trigonal Ga₄TeSeS₂ (No. 156), (0001)-plane biaxial strain: -3%
functional: PBE+D3(BJ)
volume: 23.4 Å³ per atom

tetragonal NbTiSr₂O₆ (No. 123)
functional: PET-OMat-S (machine-learned potential)
volume: 13.0 Å³ per atom

MgHfZr2 (Pmm2)
functional: DFT (PBEsol)
volume: 21.9 Å³ per atom

hexagonal ScB₃N₄ (No. 187), lattice fixed to that of AlB₃N₄
functional: PBE+D3(BJ)
density of states within about 0.2 eV of the Fermi level: 0.165 states/eV per atom

rhombohedral PdFe (No. 166), (0001)-plane biaxial strain: -3%
functional: DFT (PBEsol)
net moment: 1.55 μB per atom
experiment: unstrained Fe0.5Pd0.5 (alloy, Fm-3m): saturation moment per atom 1.586 μB

rhombohedral Hf₂CdMgO₆ (No. 146)
functional: SevenNet-l3i5+D3(BJ) (machine-learned potential)
lowest optical phonon at the zone centre (negative if imaginary): 106.3 cm⁻¹

cubic PtHfSi (No. 216)
functional: rVV10
remark: without LO-TO splitting
top optical phonon: 244 cm⁻¹

paraelectric LiNbO3 (R-3c), +1.5% biaxial strain in the (0001) plane
functional: WC
calculated smallest direct gap: 2.489 eV
experiment: unstrained LiNbO3 (R3c): smallest direct gap 3.8 eV (single crystal, optical absorption)

wurtzite GaP (No. 186)
functional: MACE-MPA-0 (machine-learned potential)
volume: 21.0 Å³ per atom
experiment: GaP (F-43m): volume 20.24 Å³/atom (diffraction)

Co2PtNi (Cmmm), -0.75% uniaxial strain along [001]
functional: EAM (force field)
volume: 11.7 Å³ per atom

rhombohedral GeBiSbTe₄ (No. 160)
functional: rVV10
volume: 33.4 Å³ per atom

hexagonal BiTeCl (No. 186), (0001) plane strained biaxially by +2%, remaining dimensions unchanged
functional: DFT-LDA
energy relative to the unstrained cell: 4.678 meV/atom
mean in-plane stress, positive in tension: 1.461 GPa

orthorhombic NiPdPtMn (No. 47)
functional: WC
net moment: 1.18 μB per atom

PbSO₄, nanosheet, lattice fixed to that of SnSO₄
functional: DFT (PBEsol)
ionization potential: 7.89 eV

orthorhombic MoSnO₅ (No. 38), at 15 GPa
functional: MACE-MPA-0 (machine-learned potential)
volume: 13.4 Å³ per atom

trigonal ordered Ga₀.₅Al₀.₅N (No. 156), (0001)-plane biaxial strain: -2%
functional: GLLB-SC
hole mass (harmonic mean over directions): 0.735 m_e